Calculated properties

Q: What does GLLB-SC give for AlGa2N3 (space group P3m1, #156) (uniaxial [0001] strain of +1.5%)?
A: The calculated minimum vertical band gap is 3.648 eV.
When AlGa2N3 (alloy, P63mc) is measured, the band gap is 4.09 eV (film, photoluminescence peak).

Task: estimate the evGW0@r²SCAN result for I3Rb2Tl (space group Immm, #71) ((001) biaxial strain, ε = -1.5%).
Answer: calculated minimum vertical band gap 5.645 eV

Q: What does DFT-HSE06 give for C5Si3Ti2 (space group R3m, #160)?
A: The calculated minimum vertical band gap is 2.226 eV.

Q: What does r²SCAN+SOC give for titanium dioxide (TiO2) (space group C2/m, #12)?
A: The calculated minimum vertical band gap is 3.078 eV.
In the lab, TiO2 (anatase, I41/amd) shows a smallest direct gap of 3.5 eV.